DFT results

When MgZnO2 (space group P-4m2) (+1.8% shear strain between [110] and [001]) is calculated with PET-OMat-S (machine-learned potential) (remark: without LO-TO splitting), the maximum zone-center phonon frequency (no LO-TO splitting) is 591 1/cm.

When ZnSnO3 (space group R32) (at 7.5 GPa) is calculated with DFT (PBEsol) (remark: without LO-TO splitting), the maximum zone-center phonon frequency (no LO-TO splitting) is 677 1/cm.

When B3 ZnO is calculated with rigid-ion Morse (force field) (remark: without LO-TO splitting), the maximum zone-center phonon frequency (no LO-TO splitting) is 472 1/cm. Measurements on ZnO (P63mc) find a highest zone-centre phonon of 551.7 cm⁻¹ (single crystal, 10 K, inelastic neutron scattering).

We ran PET-OMAD-S (machine-learned potential) on In4GaSb5 (space group R3m) (remark: without LO-TO splitting) and found that its maximum zone-center phonon frequency (no LO-TO splitting) is 201 1/cm.

We ran DFT (PBEsol) on SrGa2 (space group No. 191) (remark: without LO-TO splitting) and found that its maximum zone-center phonon frequency (no LO-TO splitting) is 226 1/cm.

We ran DFT (PBEsol) on NaInCl4 (space group No. 166) (remark: without LO-TO splitting) and found that its maximum zone-center phonon frequency (no LO-TO splitting) is 306 1/cm.

When ordered In0.5Ga0.5P (space group No. 156) is calculated with PBEsol+D3 (remark: without LO-TO splitting), the maximum zone-center phonon frequency (no LO-TO splitting) is 363 1/cm. In experiments on In0.5Ga0.5P (alloy, F-43m), the highest zone-centre phonon is 372 cm⁻¹ (infrared transmission).

We ran DFT (PBEsol) on ordered RuGe0.5Si0.5 (space group No. 4) ((001) plane strained biaxially by +1%) (remark: without LO-TO splitting) and found that its maximum zone-center phonon frequency (no LO-TO splitting) is 422 1/cm.

We ran MACE-MPA-0 (machine-learned potential) on NaIn (space group Pmmn) (on the lattice of NaCd) (remark: doubtful: it relaxed to a cell whose proportions differ from the given one's by over 8%; without LO-TO splitting) and found that its maximum zone-center phonon frequency (no LO-TO splitting) is 182 1/cm.

We ran PBE+D3(BJ) on LiOH (space group P4/nmm) (-2.4% uniaxial strain along [110]) (remark: without LO-TO splitting) and found that its maximum zone-center phonon frequency (no LO-TO splitting) is 3786 1/cm. In experiments on unstrained LiOH (P4/nmm), the highest zone-centre phonon is 3678 cm⁻¹ (powder, infrared absorption).

When ordered Cd0.5Zn0.5Se (space group No. 31) is calculated with DFT (PBE) (remark: without LO-TO splitting), the maximum zone-center phonon frequency (no LO-TO splitting) is 201 1/cm.

We ran DFT (PBE) on AuScPb2 (space group No. 225) (remark: without LO-TO splitting) and found that its maximum zone-center phonon frequency (no LO-TO splitting) is 123 1/cm.

When ordered Cd0.2Mg0.8O (space group No. 119) ((001) plane strained biaxially by -2.4%) is calculated with DFT (PBEsol) (remark: without LO-TO splitting), the maximum zone-center phonon frequency (no LO-TO splitting) is 664 1/cm.

We ran PET-OMAD-S (machine-learned potential) on YIn4N5 (space group I4/m) (remark: without LO-TO splitting) and found that its maximum zone-center phonon frequency (no LO-TO splitting) is 528 1/cm.

We ran PET-OMat-S (machine-learned potential) on Fe6Al2SnSi3 (space group P3m1) (remark: without LO-TO splitting) and found that its maximum zone-center phonon frequency (no LO-TO splitting) is 438 1/cm.

We ran PET-MAD-S 1.6 (machine-learned potential) on 2H-GaSb (remark: without LO-TO splitting) and found that its maximum zone-center phonon frequency (no LO-TO splitting) is 222 1/cm. Experiment gives GaSb (F-43m) a highest zone-centre phonon of 226 cm⁻¹ (by Raman scattering, on a bulk sample).